- monoclinic Hf2SnSiO8 (Pm, monoclinic): DFT (PBE) hole mass (harmonic mean over directions) 1.911 m_e
- Sc6In2CN (Fm-3m): r2SCAN meta-GGA density of states within about 0.4 eV of the Fermi level 0.319 states/eV per atom, shear modulus (Hill average) 89.58 GPa, Young's modulus (Hill average) 210.8 GPa, highest zone-centre vibration of the computed cell 526.6 cm⁻¹, energy of mixing from Sc3InN and Sc3InC in the Pm-3m structure -9.395 meV/atom
- 4H-SiC, Ga(Si) (site 2 of 2), 1/16 substitution: DFT (PBE) calculated widest gap near the Fermi level 1.944 eV, calculated gap between filled and empty levels 0.000 eV; vs experiment: undoped SiC (4-layer polytype, P63mc): band gap 3.27 eV (optical)
- In2AlNP2 (P3m1), (11-20) surface, 7.7 Å film: HSE06 hybrid DFT electron affinity 4.14 eV
- antifluorite Na2Se, (110) surface, 4.8 Å thick film: DFT (PBE) surface energy 0.31 J/m2
- Sc2In3AlN6, thin (010)-oriented layer, ~10 Å thick, indexed on the ordered crystal's axes: rSCAN ionization energy 4.14 eV
- NiNbO4 (P2/c), (001) surface, 7.5 Å film: r2SCAN meta-GGA net moment 0.17 μB/atom
- orthorhombic Ta2O5 (Cmmm, orthorhombic), (010) surface, 19.7 Å thick film: r2SCAN meta-GGA mean distance to the nearest neighbour 1.933 Å, distance between the film's outermost nuclei 17.56 Å, shortest distance between two atoms 1.882 Å
- monoclinic BaSrC4N4S4 (C2, monoclinic): DFT (PBEsol) mean electronic relative permittivity 3.513, long-wavelength refractive index (mean over directions) 1.874
- tetragonal ordered Mg0.5Cd0.5Se (I-42d, tetragonal): DFT (PBEsol) volume 27.1 Å³/atom
- zircon ThGeO4, La(Th), 1/6 substitution: DFT (PBEsol) calculated widest gap near the Fermi level 3.832 eV, calculated gap between filled and empty levels 0.000 eV
- orthorhombic Ge3ZnO4 (Cmmm, orthorhombic): RPBE density of states within about 0.4 eV of the Fermi level 0.064 states/eV per atom